{"formula": "trigonal ordered Mg0.5Zn0.5O", "sg": "#156", "case": "(0001)-plane biaxial strain: +1.5%", "expt.": "Mg0.5Zn0.5O (alloy, P63mc): band gap 4.5 eV (film)", "xc": "GW (G₀W₀@PBE)", "calculated smallest direct gap [eV]": 3.523}
{"formula": "rhombohedral CdAl2O4", "sg": "#160", "expt.": "CdAl2O4 (Fd-3m): formation enthalpy -2.838 eV/atom (298 K, Kubaschewski's thermochemical tables)", "xc": "PBEsol", "formation energy [eV per atom]": -2.5}
{"formula": "cubic BiO2", "expt.": "BiO2 (P21/m): volume 23.80 Å³/atom (298 K, diffraction)", "xc": "PBEsol", "volume [Å³ per atom]": 14}
{"formula": "epsilon-Cu3Sn", "sg": "Pmmn", "case": "+0.75% biaxial strain in the (001) plane", "expt.": "unstrained Cu3Sn (Cmcm): band gap 0 eV (metallic, no gap)", "xc": "LDA", "calculated band gap [eV]": 0.0}